Computed values

When monoclinic CHf2O6 (space group C2, No. 5) is calculated with mBJ, the calculated band gap is 5.93 eV.

We ran GGA-PBEsol on a sheet of ordered Ge0.5Sn0.5Se2 and found that its calculated band gap is 0.21 eV.

We ran PBE+D3 on anti-Ruddlesden–Popper Ca4As2O (space group I4/mmm) (+1% uniaxial strain along [001]) and found that its m_e* is 0.26 mₑ.

When BaCoO2 (space group P3121) is calculated with PBE+U, the maximum spin magnetic moment on a single atom is 2.550 μ_B.

When Lu2MnS4 thiospinel (uniaxial strain ε = +1% along [110]) is calculated with GGA-PBEsol, the maximum spin magnetic moment on a single atom is 4.222 μ_B, the E(ε) − E(0) is 0.469 meV atom⁻¹ and the uniaxial stress (tension positive) is 0.720 GPa.

We ran SevenNet-0+D3(BJ) (machine-learned potential) on HfZrTi2S8 (space group Cmm2) (remark: without LO-TO splitting) and found that its highest optical phonon frequency at Γ is 416 1/cm.

When rhombohedral NaYS2 (sodium yttrium sulfide) (space group R-3m, No. 166) is calculated with RPBE, the m_e* is 0.62 mₑ.

Measurements on CrB (Cmcm) find a formation enthalpy of -75.31 kJ/mol (298 K). We ran GGA-PBE on CrB (space group Pnma) (remark: doubtful: it includes the strain energy of another functional's geometry) and found that its E_form is -0.49 eV/atom.

We ran PET-OMat-S (machine-learned potential) on orthorhombic InGaAlAs3 (indium gallium aluminum arsenide) (space group Pmm2, No. 25) and found that its E_form is -0.33 eV/atom.

In the lab, unstrained PtBi (B8_1, P63/mmc) shows a band gap of 0 eV (a metal, no gap). We ran PBEsol+SOC on hexagonal intermetallic PtBi (space group P6_3/mmc, No. 194) (keeping the PtSb lattice) and found that its calculated band gap is 0.00 eV.

When orthorhombic PtNiGeSi (space group Pmn2_1, No. 31) (uniaxial strain ε = +1.5% along [010]) is calculated with DFT-LDA, the length of lattice vector a is 3.447 Å, the b is 5.566 Å, the cell parameter along the c axis is 5.795 Å, the crystallographic density D_x is 10.59 g/cm3, the average distance from each atom to its closest neighbor is 2.382 Å and the shortest Si–X distance (X in the first shell) is 2.345 Å.

Experiment gives SnO (P4/nmm) a volume of 17.48 Å³/atom (diffraction). We ran DFT-LDA on SnO (space group Pmn21) and found that its mean atomic volume is 17.3 Å³/atom.

When trigonal ordered InSe0.5S0.5 (space group P3m1, No. 156) is calculated with PBE0@PBE, the calculated direct band gap is 1.830 eV.

When monoclinic Ti3NiSi4 (titanium nickel silicide) (space group Pm, No. 6) (+0.75% biaxial strain parallel to (001)) is calculated with PET-MAD-S 1.6 (machine-learned potential), the mean atomic volume is 14.1 Å³/atom.

When rhombohedral NaLuO2 (sodium lutetium oxide) (space group R-3m, No. 166) is calculated with rSCAN, the calculated direct band gap is 4.278 eV.

As measured, MoSSe (P3m1) has an optical gap of 1.78 eV (film, 1 layer, 0 K, photoluminescence of the neutral exciton). When 3R-MoSSe (space group R3m) is calculated with PBE0@PBE, the calculated band gap is 1.78 eV.